DFT results

SevenNet-0 (machine-learned potential) run on A7 antimony, -1% biaxial strain in the (0001) plane finished: cell volume per atom = 31.8 Å³/atom [lab value: unstrained Sb (R-3m): volume 29.96 Å³/atom (4 K, diffraction)]
HSE06@PBE run on rocksalt calcium selenide in Fm-3m, cubic finished: calculated bandgap = 3.07 eV [lab value: band gap 3.85 eV (NaCl type, single crystal, 2 K, indirect, X conduction band to Gamma valence band)]